Formula	Space group	System	Functional	Cell volume per atom [Å3/atom]	experimental value
CuAl3	I4/mmm	-	EAM (force field)	16	-
alpha-Mg	-	+1% biaxial strain in the (0001) plane	PBE+D3	22	unstrained Mg (P63/mmc): volume 23.24 Å³/atom (diffraction)
zinc-blende CdTe	F-43m, no. 216	-1% uniaxial strain along [111]	PBEsol	34	unstrained CdTe (F-43m): volume 34.01 Å³/atom (diffraction)
B3 AlSb	-	-	PBEsol	29	volume 28.86 Å³/atom (diffraction)
WRu2Al	Fm-3m, no. 225	-	r2SCAN	14	-
CdS	Cmc21, no. 36	-	PBEsol	25	CdS (F-43m): volume 24.81 Å³/atom (diffraction)
antifluorite Li2S	Fm-3m	-	PBE	15	volume 15.62 Å³/atom (diffraction)
Au2S	Pn-3m	-	PBEsol	24	volume 21.09 Å³/atom (diffraction)